First-principles data

Sn7Se5Te2 in R-3m, no. 166, shear strain of +2.25% between the [11-20] and [0001] directions by SG4 → calculated band-gap energy 0.00 eV
Hf2ZrPtSe7Te in Pm by r2SCAN+rVV10 (remark: doubtful: the gap is so narrow that the bands may be crossed or inverted) → calculated band-gap energy 0.07 eV
PdNiO2 in R-3m, +1% biaxial strain in the (0001) plane by PBEsol → calculated band-gap energy 0.00 eV
MgCd3Se3Te in P3m1, no. 156, in the MgZn3Se3Te lattice by GW (G0W0@r2SCAN) → calculated band-gap energy 1.63 eV
SrPtAs2 in P2/m, no. 10 by HSE06 → calculated band-gap energy 0.00 eV
MgAgAsO4 in Cmcm by r2SCANh → calculated band-gap energy 2.55 eV
MgTiZrPd in Cmm2 by WC → calculated band-gap energy 0.00 eV
In2Ga4AlP7 in Imm2, no. 44 by TASK → calculated band-gap energy 2.13 eV
Cd4Te3O in P-43m, no. 215 by PBEsol → calculated band-gap energy 0.00 eV
CrSi2-type TaGe2, shear strain of +0.75% between the [0001] and [1-100] directions by vdW-DF-C09 → calculated band-gap energy 0.00 eV [experimental value: unstrained TaGe2 (C40, P6222): band gap = 0 eV (a metal, no gap)]
AgCu3Ga2 in P3m1 by HSE06 → calculated band-gap energy 0.00 eV
Ba2CdF6 in P-3m1 by WC → calculated band-gap energy 4.98 eV
CaMgZn2Al in I-4m2, no. 119 by HSE03 → calculated band-gap energy 0.00 eV
BaAl2PtSi in I4mm, no. 107, in the BaMg2PtSi lattice by r2SCAN → calculated band-gap energy 0.00 eV
Cu2ZnCdV2O8 in C2/m, +4.5% biaxial strain in the (001) plane by r2SCAN+D3(BJ)-ATM → calculated band-gap energy 1.48 eV
Rb2CaI3Cl in Immm by LDA → calculated band-gap energy 3.83 eV
Ca3N2 in R-3c by HLE16 → calculated band-gap energy 1.96 eV [experimental value: Ca3N2 (α, anti-bixbyite, Ia-3): band gap = 1.55 eV]
SnP2 in Pa-3, no. 205 by HLE17 → calculated band-gap energy 0.00 eV
CuSeO3 in P-1, no. 2, pressure: 6 GPa by HSE06+D3(BJ) (remark: not the ground state) → calculated band-gap energy 3.09 eV [experimental value: CuSeO3 (phase not stated) at ambient pressure: band gap = 3.9 eV]
RbYS2 in P63/mmc, no. 194, biaxially strained by +2.25% in the (10-10) plane, cell otherwise fixed by HSE06 → calculated band-gap energy 3.36 eV [experimental value: RbYS2 (R-3m): band gap = 4.04 eV (doped, band edge in photoluminescence excitation)]
Zr4S7Te in R3m by HSE06 → calculated band-gap energy 0.76 eV
TiSnO4 in I-4m2, no. 119, (1,1) superlattice by HSE06 → calculated band-gap energy 3.93 eV
Fe3Ni5 in P2/m by mBEEF → calculated band-gap energy 0.00 eV
Cd2STe in Pmn21, no. 31, pressure: 1 GPa by HSE06 → calculated band-gap energy 1.25 eV
Ag2CdSiS4 in I-42m, no. 121 by r2SCAN+SOC → calculated band-gap energy 1.41 eV [experimental value: Ag2CdSiS4 (Pmn21): band gap = 2.56 eV (powder, diffuse reflectance)]
Sn3S2Se4 in P-3m1, no. 164, biaxially strained by +4.5% in the (0001) plane, cell otherwise fixed by LDA → calculated band-gap energy 0.47 eV
Lu3AlO in Pm-3m, no. 221 by r2SCAN+rVV10 → calculated band-gap energy 0.00 eV
Ti3MoIr2 in Cmmm, no. 65, +0.5% equibiaxial strain in (001) by HISS → calculated band-gap energy 0.00 eV
Ge3Si11 in R3m, +2.4% uniaxial strain along [1-100], other dimensions held by HSE06 → calculated band-gap energy 1.01 eV
Sc2InAl2N5 in R-3m, no. 166, -2.4% equibiaxial strain in (0001) by TASK → calculated band-gap energy 1.45 eV
TaSi in Pnma, no. 62, ε_[001] = -1%, uniaxial by HSEsol+SOC → calculated band-gap energy 0.00 eV
zinc-blende SnC in F-43m, no. 216 by M08-HX → calculated band-gap energy 3.92 eV